Computed values

## ordered Sr0.5Ca1.5LaSbO6 [P1, #1]
DFT-r2SCAN results
self-trapped hole (STH) binding energy: 0.74 eV
self-trapped hole level depth: 2.07 eV

## Mg8Sc15AlO32 [R-3m, #166]
PBE0 results
static dielectric constant ε_0: 12.8

## cubic perovskite BaNbO3(100) surface, slab: large
the study of adsorption in HSE06+D4 (starting from r2SCAN's structures) results
remark: on one of two sides that nearly tie
H* adsorption energy ΔE_ads (hybrid DFT, HSE06+D4): -0.442 eV

## Ca24Ru5ReO36 [P-3, #147]
DFT-r2SCAN results
largest site-resolved magnetic moment: 1.20 Bohr magnetons
saturation magnetic polarisation J_s: 0.04 T
ferromagnetic stabilization energy relative to the lowest competing magnetic order: -29 meV per magnetic atom

## ZnAlSbTe [Pmn21, #31]
DFT-r2SCAN results
electronic part of the relative permittivity at the r²SCAN level: 9.02

## vanadium monoxide [C2/m, #12]
DFT-r2SCAN results
largest site-resolved magnetic moment: 1.56 Bohr magnetons
saturation magnetic polarisation J_s: 0.00 T
unsigned degree of spin polarisation at E_F: 0.00 %

## BaAuO2 [C2/m, #12]
DD-r2SCANH with spin-orbit coupling results
theoretical bandgap energy: 3.15 eV

## Ba4Fe4O11 [Amm2]
DFT-r2SCAN results
ΔE_f: -2.26 eV/atom

## zeta-MnZn13
DFT-r2SCAN results
average volume per atom: 14.7 Å^3/atom

## Sr5Cu2O8 [I4/mmm, #139]
r2SCAN+U results
modulus of rigidity: 48 GPa
Young's modulus: 125 GPa

## CsTlO2 [R-3m, #166]
DFT-HSE06 results
theoretical min. direct gap: 2.35 eV

## Li2C2O4 [P21/c]
DFT-r2SCAN results
modulus of rigidity: 23 GPa
Young's modulus: 54 GPa

## neodymium diselenide [P21/c, #14]
DFT-r2SCAN results
ΔE_f: -1.89 eV/atom

## scheelite lanthanum niobate
DFT-HSE06 results
theoretical min. direct gap: 5.85 eV
measured: LaNbO4 (C2/c): optical gap 4.35 eV (from a fit that allows for excitons, at an unstated temperature, by diffuse reflectance, on a powder)

## MnSnI4 [P2/c, #13]
r2SCAN+rVV10 results
average volume per atom: 37.3 Å^3/atom

## α-strontium metasilicate [C2/c, #15], B_{i} defect
DFT-r2SCAN results
remark: with the framework broken
E_b of one added B atom: -4.06 eV

## Ba2ZnGe2OS6 [P-421m, #113]
DFT-HSE06 results
theoretical bandgap energy: 3.39 eV

## Ca3MoO6 [P21/c, #14]
HSEsol results
theoretical bandgap energy: 3.91 eV

## zinc orthoarsenate [P21/c, #14]
r2SCAN+rVV10 results
total magnetic moment per atom: 0.00 μB per atom

## Ga4GeAs2Se [I-42m]
the study of doping limits (r2SCAN+rVV10, against HSE06's band edges) results
n-type pinning energy below the CBM: 0.59 eV
p-type doping limit above the VBM: 0.31 eV

## TlTeS [P21/c, #14], carriers: holes
HSE06 with spin-orbit coupling where it matters, averaged at 300 K, over all directions results
direction-averaged hole mass from HSE06: 0.34 mₑ

## LiGeTe2 [P-1, #2]
DFT-r2SCAN results
total magnetic moment per atom: 0.00 μB per atom

## magnesium boron nitride [P63/mmc, #194]
r2SCAN, harmonic results
lowest Γ-point optical phonon frequency (r2SCAN, negative if imaginary): 52 cm⁻¹
highest optical phonon frequency at the Gamma point calculated with r2SCAN without LO/TO splitting: 1848 cm⁻¹
r2SCAN frequency of the softest cell-doubling mode (imaginary shown as negative): 28 cm⁻¹
largest imaginary phonon frequency (r2SCAN, given as negative, 0 if none): -67 cm⁻¹
highest phonon frequency calculated with r2SCAN: 1848 cm⁻¹

## Y3NiRh [P21/m, #11]
DFT-r2SCAN results
total magnetic moment per atom: 0.00 μB per atom